DFT results

6H-GeC / r2SCAN meta-GGA / calculated widest band gap in the vicinity of the Fermi level: 2.345 eV / calculated energy gap between occupied and unoccupied states: 2.345 eV
NaLiCl2 [P4/mmm], neutral Cl vacancy (next to 4 Li and 2 Na), 32-atom cell / HSE06@PBE / calculated widest band gap in the vicinity of the Fermi level: 4.806 eV / calculated energy gap between occupied and unoccupied states: 1.127 eV / total magnetic moment per cell: 1 μB / largest atomic spin magnetic moment: 0.021 μB
Mn2SrO4 [C2/c, monoclinic], iron substitutional on manganese (Fe_Mn) (site 1 of 2), sublattice concentration 1/8 / DFT (PBE) / calculated widest band gap in the vicinity of the Fermi level: 0.410 eV / calculated energy gap between occupied and unoccupied states: 0.410 eV
ordered PbZr0.5Ti0.5O3 [Pmm2, orthorhombic], indium substitutional on lead (In_Pb), sublattice concentration 1/8 / HSEsol (remark: doubtful) / calculated widest band gap in the vicinity of the Fermi level: 1.277 eV
ordered Sn0.5Ge0.5S [Pmn2_1, orthorhombic], chlorine substitutional on sulfur (Cl_S) (next to 3 Sn), sublattice concentration 1/16 / rev-vdW-DF2 / calculated widest band gap in the vicinity of the Fermi level: 0.524 eV / calculated energy gap between occupied and unoccupied states: 0.000 eV
SnSi2O6 [C2, monoclinic] / PBE+D3(BJ) / calculated widest band gap in the vicinity of the Fermi level: 3.434 eV / calculated energy gap between occupied and unoccupied states: 3.434 eV
AlGa3In2P6 [Cm, monoclinic] / SCAN / calculated widest band gap in the vicinity of the Fermi level: 1.268 eV / calculated energy gap between occupied and unoccupied states: 1.268 eV
Ga2ZnS4, aluminum substitutional on zinc (Al_Zn) in a sheet, sublattice concentration 1/4 / r2SCAN+D4 / calculated widest band gap in the vicinity of the Fermi level: 1.938 eV / calculated energy gap between occupied and unoccupied states: 0.000 eV
BaTe2O6 [P2_1/m, monoclinic], potassium substitutional on barium (K_Ba), sublattice concentration 1/4 / HSE06 hybrid DFT / calculated widest band gap in the vicinity of the Fermi level: 1.716 eV / calculated energy gap between occupied and unoccupied states: 1.287 eV / total magnetic moment per cell: 1 μB / largest atomic spin magnetic moment: 0.153 μB
HfSiC2 [P1, triclinic], phosphorus substitutional on carbon (P_C) (site 6 of 8), sublattice concentration 1/16 / r2SCAN meta-GGA / calculated widest band gap in the vicinity of the Fermi level: 0.268 eV / calculated energy gap between occupied and unoccupied states: 0.000 eV
Sc3AlN4 [C2/m], neutral Sc vacancy (site 2 of 2), 32-atom cell / DFT-LDA / calculated widest band gap in the vicinity of the Fermi level: 0.739 eV / calculated energy gap between occupied and unoccupied states: 0.000 eV
ordered Hg0.4Zn0.6S0.8Se0.2 [Cm, monoclinic], neutral selenium on the sulfur site (Se_S) (next to 1 Hg and 3 Zn), cell size N_atoms = 30 / HSE06@PBE / calculated widest band gap in the vicinity of the Fermi level: 1.274 eV / calculated energy gap between occupied and unoccupied states: 1.274 eV
Cu3TeS3Cl [Cm, monoclinic], neutral sulfur vacancy (V_S) (site 2 of 2), 32-atom supercell at +0.5% (11-20) epitaxial strain / PBEsol0 / calculated widest band gap in the vicinity of the Fermi level: 2.180 eV / calculated energy gap between occupied and unoccupied states: 2.180 eV
ordered WS0.5Se0.5Te [P3m1, trigonal] / HSE03 / calculated widest band gap in the vicinity of the Fermi level: 0.984 eV / calculated energy gap between occupied and unoccupied states: 0.984 eV
Al2O3 [R3m, rhombohedral] / HSE06 hybrid DFT / calculated widest band gap in the vicinity of the Fermi level: 6.062 eV / calculated energy gap between occupied and unoccupied states: 6.062 eV [lab value: Al2O3 (α (sapphire), R-3c): band gap 8.8 eV]
CrSiTe3, neutral chromium on the silicon site (Cr_Si) in a sheet, cell size N_atoms = 30 / HSE06 hybrid DFT (remark: doubtful: the step to a band edge, which was taken from another method's bands, may not hold here) / calculated widest band gap in the vicinity of the Fermi level: 0.602 eV / calculated energy gap between occupied and unoccupied states: 0.602 eV
ordered Cd0.5Zn0.5S [P3m1, trigonal], antimony substitutional on cadmium (Sb_Cd), 25% Sb-doped / HSEsol (remark: doubtful) / calculated widest band gap in the vicinity of the Fermi level: 1.449 eV / total magnetic moment per cell: 0.000 μB / largest atomic spin magnetic moment: 0.000 μB
ordered Mg0.5Cd0.5S [P3m1, trigonal] / HSE06@PBE / calculated widest band gap in the vicinity of the Fermi level: 2.915 eV / calculated energy gap between occupied and unoccupied states: 2.915 eV
ordered InSe0.5S0.5 [P-6m2, hexagonal], cadmium substitutional on indium (Cd_In) (next to 1 In and 3 Se), sublattice concentration 1/16 / PBE+D3(BJ) (remark: doubtful: the moment doesn't fit the electron count, so bands are partly filled on this k-mesh) / calculated widest band gap in the vicinity of the Fermi level: 0.211 eV / calculated energy gap between occupied and unoccupied states: 0.000 eV
TiIn2MgN4 [P-6m2, hexagonal] / PBE0 / calculated widest band gap in the vicinity of the Fermi level: 2.071 eV / calculated energy gap between occupied and unoccupied states: 2.071 eV
ordered AgGaS1.5Te0.25Se0.25 [P1, triclinic], magnesium substitutional on gallium (Mg_Ga) (site 3 of 4), 12.5% Mg-doped / r2SCAN0 (remark: doubtful: differences from other cells or methods may come from unequal k-meshes, smearings or other settings) / calculated widest band gap in the vicinity of the Fermi level: 2.013 eV
3C-SiC [F-43m, cubic] / PBE0 / calculated widest band gap in the vicinity of the Fermi level: 2.915 eV / calculated energy gap between occupied and unoccupied states: 2.915 eV [lab value: band gap 2.3 eV (β, sphalerite, 298 K)]
cubic AlP, tellurium substitutional on phosphorus (Te_P), sublattice concentration 1/16 / HSE06 hybrid DFT / calculated widest band gap in the vicinity of the Fermi level: 1.822 eV / calculated energy gap between occupied and unoccupied states: 0.000 eV [lab value: undoped AlP (F-43m): band gap 2.5 eV]
ordered Si2.5Ge1.5C [C2, monoclinic] / HSE06 hybrid DFT / calculated widest band gap in the vicinity of the Fermi level: 1.206 eV / calculated energy gap between occupied and unoccupied states: 1.206 eV
Sb3GaSe4Te2, Br substituting for Se (site 1 of 4) in a sheet, 1 in 8 / PBE+D3(BJ) (remark: doubtful: the cell may not be fully relaxed) / calculated widest band gap in the vicinity of the Fermi level: 0.348 eV
HfTi2VO8 [Pm], neutral O vacancy (site 8 of 8), 24-atom cell / r2SCAN meta-GGA / calculated widest band gap in the vicinity of the Fermi level: 2.360 eV / calculated energy gap between occupied and unoccupied states: 0.628 eV
cubic Sn2K2O3, germanium substitutional on tin (Ge_Sn), sublattice concentration 1/8 / HSE06@PBE (remark: doubtful) / calculated widest band gap in the vicinity of the Fermi level: 1.718 eV
ordered Mg0.25Cd0.25Zn0.5S [P3m1, trigonal], at a (0001) biaxial strain of +1.5% / HSE06@PBE / calculated widest band gap in the vicinity of the Fermi level: 2.737 eV / calculated energy gap between occupied and unoccupied states: 2.737 eV
Al2GaIn3N6 [P3m1, trigonal] / r2SCAN meta-GGA / calculated widest band gap in the vicinity of the Fermi level: 0.582 eV / calculated energy gap between occupied and unoccupied states: 0.582 eV
ordered Hf0.25Zr0.75O2 [Pmm2, orthorhombic], vanadium substitutional on zirconium (site 2 of 2), sublattice concentration 1/6 / PBE0 (remark: doubtful) / calculated widest band gap in the vicinity of the Fermi level: 3.639 eV
BP [I-4m2, tetragonal], silicon substitutional on phosphorus (Si_P), +1.6% (001) epitaxial strain, dopant fraction 1/16 / GFN1-xTB (tight binding) / calculated widest band gap in the vicinity of the Fermi level: 1.823 eV / calculated energy gap between occupied and unoccupied states: 0.000 eV [lab value: undoped BP (adamantine, F-43m): band gap 2.0 eV (300 K)]
Ba2CaMoO6 [I4/m], neutral Mo interstitial, 30-atom cell / r2SCAN meta-GGA / calculated widest band gap in the vicinity of the Fermi level: 1.169 eV / calculated energy gap between occupied and unoccupied states: 0.000 eV